DFT results

CaClMoSe2 [I-4m2, tetragonal]
functional: LDA
density of states within about 0.2 eV of the Fermi level: 0.558 states/eV per atom

CuWO3 (copper tungsten oxide) [Pm-3m, cubic]
functional: PBE+U
density of states within about 0.2 eV of the Fermi level: 0.228 states/eV per atom

CoAgO4 (cobalt silver oxide) [Amm2, orthorhombic], on the lattice of CoCuO4
functional: LDA
density of states within about 0.2 eV of the Fermi level: 0.662 states/eV per atom

HfTa2C3 (hafnium tantalum carbide) [I4/mmm, tetragonal], +1.6% uniaxial strain along [100]
functional: r2SCAN
density of states within about 0.2 eV of the Fermi level: 0.274 states/eV per atom

B1 CTi
functional: rVV10
density of states within about 0.2 eV of the Fermi level: 0.152 states/eV per atom
mean Fermi velocity: 5.595 10⁵ m/s
shear modulus (Hill average): 174.3 GPa
Young's modulus (Hill average): 423.2 GPa
elastic constant C11: 500.2 GPa
elastic constant C12: 119.8 GPa
measured: shear modulus = 186 GPa (single crystal, 298 K), Young's modulus = 450 GPa, C11 = 524.5 GPa (single crystal, 298 K), C12 = 113 GPa (NaCl structure)

PdNiAu2Sn4 intermetallic [P-3m1, trigonal]
functional: PBEsol
density of states within about 0.2 eV of the Fermi level: 0.414 states/eV per atom

PbSnBi2 intermetallic [P3m1, trigonal], +0.75% biaxial strain in the (0001) plane
functional: PW91
density of states within about 0.2 eV of the Fermi level: 0.287 states/eV per atom

CoAg [R-3m]
functional: r2SCAN
density of states within about 0.2 eV of the Fermi level: 0.504 states/eV per atom
mean Fermi velocity: 5.608 10⁵ m/s
spin polarisation near the Fermi level: -50.05 %
largest spin moment on one atom: 1.992 μB

CaO6ReScSr [F-43m, cubic]
functional: PBEsol
density of states within about 0.2 eV of the Fermi level: 0.414 states/eV per atom
spin polarisation near the Fermi level: 22.27 %
largest spin moment on one atom: 0.275 μB

CeAgCuGe2 (cerium silver copper germanide) [I-4m2, tetragonal], +1% biaxial strain in the (001) plane
functional: PBEsol
remark: doubtful
density of states within about 0.2 eV of the Fermi level: 1.423 states/eV per atom
spin polarisation near the Fermi level: 76.48 %

Nb2CSi [Pmmn], at 8 GPa
functional: PBE
density of states within about 0.2 eV of the Fermi level: 0.575 states/eV per atom

V3Mn3Sn2 intermetallic [P-6m2, hexagonal], -0.8% biaxial strain in the (0001) plane
functional: PBEsol
density of states within about 0.2 eV of the Fermi level: 0.883 states/eV per atom
spin polarisation near the Fermi level: 6.75 %
largest spin moment on one atom: 1.594 μB
energy relative to the unstrained cell: 1.220 meV/atom
mean in-plane stress, positive in tension: -2.125 GPa

FeCoPtNi intermetallic [Pmmm, orthorhombic], +1.6% biaxial strain in the (010) plane
functional: PBEsol
density of states within about 0.2 eV of the Fermi level: 0.737 states/eV per atom
mean Fermi velocity: 3.588 10⁵ m/s
spin polarisation near the Fermi level: -42.48 %
largest spin moment on one atom: 2.860 μB
energy relative to the unstrained cell: 5.009 meV/atom
mean in-plane stress, positive in tension: 4.080 GPa

Hf2Zr2NbN5 (hafnium zirconium niobium nitride) [R3m, rhombohedral], -4.5% biaxial strain in the (0001) plane, other dimensions held
functional: PBE
density of states within about 0.2 eV of the Fermi level: 0.297 states/eV per atom
energy relative to the unstrained cell: 99.85 meV/atom
mean in-plane stress, positive in tension: -33.30 GPa

HfMoS2Te2 [P3m1, trigonal], +0.8% biaxial strain in the (0001) plane
functional: PBEsol
density of states within about 0.2 eV of the Fermi level: 0.391 states/eV per atom

RhCu2Al3 intermetallic [Fmm2, orthorhombic], at 2.5 GPa
functional: r2SCAN
density of states within about 0.2 eV of the Fermi level: 0.342 states/eV per atom